compound  symmetry  theory  remark  result  experiment
ordered Ba0.5Sr0.5F2  I4_1/amd, No. 141  r²SCAN  -  density 4.64 g/cc; E_compound − E_competing phases 14 meV per atom; cohesion energy 5.41 eV/atom  -
CoGeAs  P2_1/c, No. 14  r²SCAN  the magnetic order is undecided  net magnetization 0.00 μB/atom  -
Rb3SbSe4  I-43m, No. 217  r²SCAN+rVV10  -  density 4.15 g/cc; E_compound − E_competing phases 11 meV per atom; cohesion energy 3.03 eV/atom  -
BaLa2ZnO5  I4/mcm, No. 140  GGA-PBE  -  density 6.61 g/cc; E_compound − E_competing phases 17 meV per atom; cohesion energy 5.79 eV/atom  -
Sr2NiTaO6  C2/m, No. 12  r²SCAN  -  maximum on-site magnetic moment 1.67 μB; magnetic polarization J 0.00 T; magnetic energy difference ΔE = E_other − EFM (lowest-energy other order) -1 meV per magnetic atom  -
rhenium trioxide (ReO3)  P6_3/mmc, No. 194  GGA-PBE  -  incompressibility 216 GPa  ReO3 (phase not stated): bulk modulus = 192 GPa (low-pressure form, below 0.4 GPa)
Co3Be2P  P-3m1, No. 164  GGA-PBE  -  volume per atom 9.1 Å³/atom  -
HgCN2  P21/c  r²SCAN+rVV10  -  volume per atom 15.0 Å³/atom  volume = 15.25 Å³/atom (diffraction)
TiNiP  Pnma, No. 62  r²SCAN+rVV10, from the elastic constants  -  polycrystalline P-wave velocity VP 7.54 km/s; polycrystalline shear wave velocity vs 4.18 km/s; ΘD (elastic) 601 K  -
Hg2SnSe4  I-42m  r²SCAN+rVV10  -  shear elastic modulus 12.6 GPa; modulus of elasticity 33.1 GPa  -
BaSrScOsO6  F-43m  r²SCAN  -  density 6.99 g/cc; cohesion energy 6.08 eV/atom  -
Fe3ZnH  Pm-3m, No. 221  r²SCAN  -  maximum on-site magnetic moment 2.32 μB; magnetic polarization J 1.69 T; magnitude of the spin polarization at the Fermi level 53 %; magnetic energy difference ΔE = E_other − EFM (lowest-energy other order) 164 meV per magnetic atom  -